First-principles data

## ferroelectric orthorhombic HfO2, +1.6% uniaxial strain along [010]
DFT (PBEsol) results
V/N: 11.0 Å³/atom
measured: unstrained HfO2 (P21/c): volume 11.53 Å³/atom (diffraction)

## SiO2 (#46), +1% biaxial strain in the (001) plane
PET-OMat-S (machine-learned potential) results
V/N: 18.8 Å³/atom
measured: unstrained SiO2 (P3221): volume 12.56 Å³/atom (298 K, diffraction)

## ordered Cd0.5Zn0.5S (#160), -0.8% uniaxial strain along [0001]
Stillinger-Weber (force field) results
V/N: 22.1 Å³/atom

## BN (#187), +1% uniaxial strain along [11-20]
GFN1-xTB (tight binding) results
V/N: 9.3 Å³/atom
measured: unstrained BN (F-43m): volume 5.91 Å³/atom (diffraction)

## ruthenium silicide (RuSi2) (#225)
r2SCAN+rVV10 results
V/N: 14.9 Å³/atom

## ordered Hf0.75Zr0.25O2 (#2)
DFT (r2SCAN) results
V/N: 11.1 Å³/atom

## NbTiO4 (Pmn21)
MACE-MPA-0 (machine-learned potential) results
V/N: 11.5 Å³/atom

## cadmium tin oxide (CdSnO2) (#99)
DFT (LDA) results
V/N: 15.8 Å³/atom

## AgInCuSn (Pm), -3% uniaxial strain along [001]
DFT (PBEsol) results
V/N: 19.4 Å³/atom

## ilmenite-type ZnSnO3
DFT (PBE) results
V/N: 11.9 Å³/atom

## sinoite (Si2N2O), -0.8% biaxial strain in the (001) plane
PET-MAD-S 1.6 (machine-learned potential) results
V/N: 11.7 Å³/atom
measured: unstrained Si2N2O (Cmc21): volume 11.82 Å³/atom (diffraction)

## CuSiP2 (#122)
PET-OMat-S (machine-learned potential) results
V/N: 18.0 Å³/atom

## ordered WS0.25Se1.75 (#156), +2.4% uniaxial strain along [1-100]
GFN1-xTB (tight binding) results
V/N: 18.9 Å³/atom

## aluminum antimonide (AlSb) (#205)
DFT (LDA) results
V/N: 25.9 Å³/atom
measured: AlSb (F-43m): volume 28.86 Å³/atom (diffraction)

## hafnium vanadium tungsten silicide (Hf2VWSi4) (#47)
rev-vdW-DF2 results
V/N: 15.6 Å³/atom

## scandium indium gallium nitride (Sc2In3GaN6) (#99), -2.4% uniaxial strain along [001]
PET-OMAD-S (machine-learned potential) results
V/N: 11.6 Å³/atom